{"compound": "Hg₃Zn₄Te₇", "space_group": "#1", "system": "substitutional Cd on the Hg site (site 1 of 3), 1/6 substitution", "method": "HSE06", "theoretical widest gap near the Fermi level [eV]": 1.139, "theoretical gap between filled and empty levels [eV]": 1.139}
{"compound": "TaNb₂WCo₈", "space_group": "#156", "system": "neutral Co monovacancy (site 2 of 4), 36-atom simulation cell", "method": "r²SCAN", "density of states within about 0.4 eV of the Fermi level [states/eV per atom]": 1.155, "spin polarisation near the Fermi level [%]": -19.61, "net spin moment of the cell [μB]": 35.44, "largest spin moment on one atom [μB]": 1.709}
{"compound": "CdSn₇O₈", "space_group": "#25", "system": "neutral O monovacancy (site 2 of 5), relative to the pure elements, supercell of 32 atoms", "method": "vdW-DF-C09", "remark": "doubtful: it includes the strain energy of another functional's geometry", "formation energy [eV]": 2.52}
{"compound": "Cs4ZnAs2", "space_group": "R-3m", "system": "neutral Zn vacancy, 28-atom cell", "method": "r²SCAN", "mean outward shift of the defect site's first shell of neighbours [Å]": -0.991, "largest shift of a host atom [Å]": 0.991}
{"compound": "In₄GaNAs₄", "space_group": "#82", "method": "PBEsol", "volume [Å³/atom]": 24.0}
{"compound": "Ca₄Ag₄Bi₃Sb", "space_group": "#6", "method": "PBEsol0", "volume [Å³/atom]": 25.3}
{"compound": "Sc4AuAg2In", "space_group": "R-3m", "system": "neutral Ag vacancy, 32-atom cell", "method": "AM05", "density of states within about 0.4 eV of the Fermi level [states/eV per atom]": 0.957}
{"compound": "LiZr3", "space_group": "I4/mmm", "system": "Hf substituting for Li, 1 in 8", "method": "r²SCAN", "lattice constant a [Å]": 4.397, "lattice constant c [Å]": 8.953, "mean distance from the doped site to its 12 nearest neighbours [Å]": 3.132, "change in volume per atom [%]": 1.610}
{"compound": "ordered Sn₀.₂₅Si₀.₂₅Ge₀.₅", "space_group": "#38", "system": "substitutional Sb on the Si site, 1/8 substitution", "method": "MACE-MPA-0 (machine-learned potential)", "substitution energy [eV]": 0.10}
{"compound": "Ba₆Au₃Sb₂As", "space_group": "#71", "method": "PBEsol", "shear modulus (Hill average) [GPa]": 20.28, "Young's modulus (Hill average) [GPa]": 51.65, "highest zone-centre vibration of the computed cell [cm⁻¹]": 120.1, "energy of mixing from Ba2AuSb and Ba2AuAs in the Fm-3m structure [meV/atom]": -0.788, "Poisson's ratio (Hill average)": 0.273, "longitudinal speed of sound in a polycrystal [km/s]": 2.950}
{"compound": "Fr₄AuCl₃", "space_group": "#65", "system": "neutral Cl-on-Au antisite, 32-atom simulation cell", "method": "r²SCAN", "mean outward shift of the defect site's first shell of neighbours [Å]": -0.061, "largest shift of a host atom [Å]": 0.066}
{"compound": "Y₆SbP₂Se₃", "space_group": "#2", "system": "substitutional As on the P site, 1/6 substitution", "method": "vdW-DF-C09", "density of states within about 0.4 eV of the Fermi level [states/eV per atom]": 0.330}
{"compound": "BaCdO₂", "space_group": "#62", "method": "HSE03", "theoretical band gap [eV]": 2.07}
{"compound": "Li₁₀N₃Br", "space_group": "#187", "system": "neutral Li monovacancy (12-fold site), relative to the pure elements, supercell of 28 atoms", "method": "PBEsol+D3", "formation energy [eV]": 3.04}
{"compound": "Mg₃Y₃Cu₂Ga", "space_group": "#157", "system": "neutral Ga-on-Mg antisite, 27-atom simulation cell", "method": "SOGGA", "density of states within about 0.4 eV of the Fermi level [states/eV per atom]": 0.690}
{"compound": "Cs₂PbF₂Cl₂", "space_group": "#139", "system": "(100) surface, 7.3 Å thick film", "method": "PBEsol", "theoretical smallest direct gap [eV]": 3.519}
{"compound": "rock salt YP", "system": "neutral interstitial H atom, 32-atom simulation cell", "method": "r²SCAN", "largest shift of a host atom [Å]": 0.071}
{"compound": "Nb₅Cr₄Fe", "space_group": "#123", "system": "(110) surface, 6.5 Å thick film", "method": "HSE03", "density of states within about 0.2 eV of the Fermi level [states/eV per atom]": 0.625, "spin polarisation near the Fermi level [%]": -20.22, "largest spin moment on one atom [μB]": 3.235}
{"compound": "Ca2HgBr6", "space_group": "C2/m", "system": "sheet, 3 layers", "method": "HSE06+D3(BJ)", "theoretical smallest direct gap [eV]": 3.191}
{"compound": "L12 CrPt₃", "method": "r²SCAN", "magnetic moment [μB/atom]": 0.76, "experiment": "net moment = 0.63 μB/atom (from the magnetisation, on an annealed alloy)"}
{"compound": "SrScHfPt₂", "space_group": "#119", "method": "PBEsol", "lowest optical phonon at the zone centre (negative if imaginary) [cm⁻¹]": 89.73}
{"compound": "SrCaGe", "space_group": "#129", "method": "PBEsol", "volume [Å³/atom]": 30.6, "experiment": "SrCaGe (Pnma): volume = 30.77 Å³/atom (diffraction)"}
{"compound": "Au₁₂Cu₃Zn", "space_group": "#123", "system": "substitutional In on the Au site (site 3 of 5), doped with 8.33% indium", "method": "PBEsol", "density of states within about 0.4 eV of the Fermi level [states/eV per atom]": 0.303}
{"compound": "Rb₅CoTeO₂", "space_group": "#123", "system": "substitutional Ca on the Rb site (10-fold site), 1/20 substitution", "method": "r2SCAN+rVV10", "remark": "doubtful: the moment doesn't fit the electron count, so bands are partly filled on this k-mesh", "net spin moment of the cell [μB]": 8.5, "largest spin moment on one atom [μB]": 1.776}